DFT results

We ran HSEsol on cubic HoIr (Pm-3m, no. 221) and found that its enthalpy of formation is -0.97 eV/atom. Measurements on HoIr (Pm-3m) find a formation enthalpy of -161 kJ/mol, or -0.836 eV/atom (298 K, high temperature calorimetry). We ran BLYP on cubic MnPd (Pm-3m, no. 221) and found that its enthalpy of formation is -0.29 eV/atom. When hexagonal Be (P63/mmc, no. 194) is calculated with revPBE (remark: the same as without the splitting, since it has no polar mode), the highest Γ-point phonon frequency including LO-TO splitting is 679 cm^-1. We ran r2SCANh on tetragonal KBH4 and found that its lattice constant a is 4.675 angstrom and its cell parameter along the c axis is 6.553 angstrom. Experiment gives it a = 4.7, c = 6.598 Å (10 K, X-ray powder diffraction). When monoclinic Pb3BiV3O12 (Cc, no. 9) (single point on the r2SCAN geometry) is calculated with CAM-B3LYP, the theoretical band gap Eg is 6.64 eV. We ran AM05 on trigonal Ca3Ga3TaSi2O14 (P321, no. 150) and found that its lattice constant a is 8.119 angstrom and its cell parameter along the c axis is 4.981 angstrom. When it is measured, a = 8.098, c = 4.977 Å (single crystal, 100 K, single-crystal X-ray diffraction). We ran r2SCAN on paraelectric SbSI and found that its V/N is 32.0 A^3/atom. In the lab, it shows a volume of 29.49 Å³/atom (diffraction). When rock-salt LaSb is calculated with optB86b-vdW, the lattice constant a is 6.497 angstrom. Experimentally, it has a = 6.488 Å (NaCl type). When tetragonal NaBH4 (P42/nmc, no. 137) is calculated with rVV10, the G_iso is 11.8 GPa, the E_iso is 30.4 GPa and the aggregate Poisson's ratio is 0.285. We ran MACE-MPA-0 (a learned potential that was trained on PBE), at its own relaxed structure and not DFT's on tetragonal LuAu2 (I4/mmm, no. 139) and found that its enthalpy of formation is -0.89 eV/atom. We ran BEEF-vdW on diopside (CaMgSi2O6) (C2/c, no. 15) and found that its enthalpy of formation is -2.96 eV/atom. In experiments on it, the formation enthalpy is -3206.2 kJ/mol (diopside, 298 K). When orthorhombic Ba3Ho2P4S16 (Pbcn, no. 60) is calculated with BLYP, the enthalpy of formation is -1.19 eV/atom. We ran PBE on Ag2In2GeSe6 (Cc) and found that its V/N is 27.8 A^3/atom. When it is measured, the volume is 25.76 Å³/atom (diffraction). We ran vdW-DF2 on fluorite-type LuH2 and found that its lattice constant a is 5.111 angstrom. Experimentally, it has a = 5.034 Å (fluorite, 298 K). When tetragonal BiOI (P4/nmm, no. 129) is calculated with HSEsol (remark: the highest polar mode's), the zone-center TO phonon frequency is 469 cm^-1. When bcc Cr is calculated with MS2, the theoretical band gap Eg is 0.00 eV. Measurements on it find a band gap of 0 eV (bcc, a metal, no gap). When orthorhombic Mn3B4 (Immm, no. 71) is calculated with optB88-vdW, the V/N is 8.0 A^3/atom. In the lab, Mn3B4 (Immm) shows a volume of 8.24 Å³/atom (diffraction). We ran revPBE on rock-salt NaBr (Fm-3m) and found that its longitudinal elastic wave velocity is 3.16 km s⁻¹, its vT is 1.83 km s⁻¹ and its Debye temperature is 196 K. Experiment gives it a longitudinal speed of sound of 3.284 km/s (298 K), a transverse speed of sound of 1.912 km/s (rock salt, 300 K, Hill average of single-crystal elastic constants, ultrasonic pulse) and a Debye temperature of 225 K (rocksalt, calorimetric, low-temperature limit). When fergusonite LaNbO4 is calculated with revPBE+D3, the ε∞ is 4.63. When tetragonal BaNd2CuO5 (P4/mbm, no. 127) is calculated with r2SCAN0 (remark: 4f levels left out), the theoretical band gap Eg is 4.76 eV. We ran r2SCAN on β-HfB2O5 and found that its bulk modulus K is 240 GPa. Experiment gives it a bulk modulus of 223 GPa (single crystal, synchrotron single-crystal X-ray diffraction in a diamond anvil cell). When K2EuGeSe5 (P21/c) is calculated with r2SCAN, the m_spin(Eu) is 6.81 Bohr magnetons. When monoclinic Y2Mo4O15 (P21/c, no. 14) (single point on the r2SCAN geometry) is calculated with HLE17, the theoretical band gap Eg is 3.37 eV. As measured, it has a band gap of 3.5 eV (monoclinic, powder, UV-vis diffuse reflectance). We ran optB86b-vdW on rutile (TiO2) and found that its V/N is 10.5 A^3/atom. Measurements on TiO2 (P42/mnm) find a volume of 10.39 Å³/atom (diffraction).